DFT results

PBEsol0 run on Cd2HgS3 [P3m1], +1% biaxial strain in the (0001) plane finished: theoretical lowest direct bandgap = 1.853 eV
PBE0 run on TiFe2PbO6 [R3, no. 146], biaxially strained by +1% in the (0001) plane finished: theoretical lowest direct bandgap = 3.321 eV, maximum site-projected spin moment = 4.133 Bohr magnetons
HSE06 run on ZrO2 [P42/nmc], +1.2% uniaxial strain along [110] finished: theoretical lowest direct bandgap = 5.726 eV; vs experiment: ZrO2 (tetragonal, P42/nmc): smallest direct gap = 5.87 eV (film, nanostructure, 5 nm layers in Al2O3 nanolaminate, Al2O3 absorption subtracted, optical transmission and reflection)
HSE06@PBE run on InCsCl2 [Cmcm, no. 63], strained +1.5% in shear between [100] and [001] finished: theoretical lowest direct bandgap = 2.667 eV
GW (G₀W₀@PBE) run on BN [P-6m2, no. 187], biaxially strained by +3% in the (0001) plane finished: theoretical lowest direct bandgap = 5.566 eV; vs experiment: BN (hexagonal layered, P63/mmc): smallest direct gap = 6.36 eV (film, 300 K, photocurrent excitation spectroscopy)
HSE06@PBE run on SnGeSi2O8 [C2, no. 5], +2.4% biaxial strain in (100), no Poisson relaxation finished: theoretical lowest direct bandgap = 5.145 eV
GW (G₀W₀@LDA) run on cubic ZrBaO3, biaxially strained by -1% in the (110) plane finished: theoretical lowest direct bandgap = 5.046 eV; vs experiment: unstrained ZrBaO3 (cubic perovskite, Pm-3m): smallest direct gap = 5.3 eV (Γ-Γ)
PBEsol+D3(BJ) run on ordered Ge1.5Si1.5N4 [Pm, no. 6], at 6 GPa finished: theoretical lowest direct bandgap = 3.624 eV
HSE06@PBE run on Mg6O5S [P2/m, no. 10] finished: theoretical lowest direct bandgap = 3.208 eV
SCAN run on Y2InAlN4 [P3m1] finished: theoretical lowest direct bandgap = 1.458 eV
LDA run on Al4TeSe2S [P3m1, no. 156] finished: theoretical lowest direct bandgap = 1.068 eV
LDA (VWN) run on ScY2LaO6 [P3m1, no. 156] finished: theoretical lowest direct bandgap = 3.602 eV
r²SCAN+rVV10 run on ordered PbTe0.75Se0.25, two-dimensional crystal finished: theoretical lowest direct bandgap = 1.440 eV
HSE06 run on Al2ScGa3N6 [P31m, no. 157] finished: theoretical lowest direct bandgap = 4.103 eV
GW (G₀W₀@PBE) run on antifluorite Li2S [Fm-3m, no. 225], biaxially strained by +1% in the (001) plane finished: theoretical lowest direct bandgap = 5.962 eV
HSE06 run on zinc-blende GaN finished: theoretical lowest direct bandgap = 2.837 eV; vs experiment: band gap = 3.3 eV (cubic)
HSE06 run on AlBiSc2O6 [P-6m2, no. 187] finished: theoretical lowest direct bandgap = 3.216 eV
HSE06@PBE run on Zn2PI [R3m, no. 160] finished: theoretical lowest direct bandgap = 1.812 eV
PBEsol run on Sr3Hf2ZrO9 [P-3m1] finished: theoretical lowest direct bandgap = 3.776 eV
PBEsol0 run on TaBiO4 [Cmmm, no. 65], input structure: Cmmm, No. 65 finished: theoretical lowest direct bandgap = 3.497 eV; vs experiment: TaBiO4 (P-1): band gap = 3.06 eV (powder, UV-vis diffuse reflectance)
PBEsol run on MoW2O9 [Cmmm, no. 65], uniaxially strained by +1.5% along [001] finished: theoretical lowest direct bandgap = 1.022 eV
PBE0@PBE run on Cd3S2Se [P3m1], -3% biaxial strain in the (0001) plane, other dimensions held finished: theoretical lowest direct bandgap = 2.292 eV
PBE run on ordered Ge2.5Si0.5N4 [R-3m, no. 166] finished: theoretical lowest direct bandgap = 2.095 eV
PBE run on Mo2W2S3Se5 [Pm, no. 6] finished: theoretical lowest direct bandgap = 1.161 eV
PBE0@PBE run on In2Al3BN6 [Cm] finished: theoretical lowest direct bandgap = 3.367 eV
HSE06 run on PbBr2 [Cmce, no. 64], +1% biaxial strain in (001), no Poisson relaxation finished: theoretical lowest direct bandgap = 3.349 eV; vs experiment: unstrained PbBr2 (Pnma): band gap = 4.23 eV (from exciton spectrum)
r2SCAN run on rock-salt LiCl [Fm-3m], -1% biaxial strain in the (001) plane finished: theoretical lowest direct bandgap = 7.522 eV; vs experiment: unstrained LiCl (rock salt, Fm-3m): band gap = 9.4 eV (mostly low-temperature values)
PBEsol run on ZrSiC2 [R3m, no. 160], biaxially strained by +1.5% in the (0001) plane finished: theoretical lowest direct bandgap = 1.042 eV
rSCAN run on ordered CaSe0.25Te0.75 [P-4m2, no. 115] finished: theoretical lowest direct bandgap = 2.927 eV
GLLB-SC run on TiZr2HfO8 [P2, no. 3] finished: theoretical lowest direct bandgap = 5.460 eV
HSE06@PBE run on ordered Al0.5Ga0.5Sb [P3m1, no. 156] finished: theoretical lowest direct bandgap = 0.838 eV
HSE06 run on GaSb [R-3m, no. 166], at 2 GPa finished: theoretical lowest direct bandgap = 1.072 eV; vs experiment: GaSb (sphalerite, F-43m) at ambient pressure: band gap = 0.7 eV